crystal & symmetry & method & cell volume per atom [Å3/atom] & measured \\
\hline
zinc-blende GaAs & F-43m & GFN1-xTB (tight binding) & 24.1 & volume = 22.59 Å³/atom (diffraction) \\